Simulation summary

r²SCAN+D3(BJ) run on ordered Al₀.₂₅Ga₀.₇₅N (space group Cm) (remark: doubtful: it includes the strain energy of another functional's geometry) finished: E_f = -0.97 eV per atom
GGA-PBE run on Li2SrFe2 (space group P63/mmc) finished: maximum local spin moment = 2.580 μB
GGA-PBEsol run on moissanite-6H (silicon carbide), +1.5% uniaxial strain along [0001] (remark: doubtful: the k-points may have missed a band edge, or a crossing of bands) finished: CBM effective mass = 0.50 m_0 [experimental value: unstrained SiC (6H, P63mc): electron mass 0.69 m_e]
GGA-PBE run on SiGe5N8 (space group I-4), -1% biaxial strain in the (001) plane finished: lattice strain perpendicular to the (001) planes = 1.088 %
PET-MAD-S 1.6 (machine-learned potential) run on PbSr₃F₈ (space group C2/m) (remark: without LO-TO splitting) finished: highest phonon wavenumber at q = 0 (without LO–TO splitting) = 334 1/cm
GGA-PBEsol run on Na₂Mn₃VO₈ (space group R3̄m), at 2 GPa finished: unit-cell parameter a = 5.906 Å, c-axis length = 14.64 Å, crystallographic density D_x = 4.391 g/cm3, average nearest-neighbor distance = 1.962 Å, d_min(V–first shell) = 1.965 Å, largest V–ligand distance in the first coordination shell = 1.965 Å
CHGNet 0.3.0 (machine-learned potential) run on CuMnO₂ (space group P1̄), at 1.5 GPa finished: cell volume per atom = 11.9 A^3/atom [experimental value: CuMnO2 (C2/m) at ambient pressure: volume 11.38 Å³/atom (diffraction)]
GGA-PBE run on Hf₅Si₃ (space group P6₃/mcm) finished: average DOS within approximately ±0.4 eV of the Fermi level = 0.456 states/eV per atom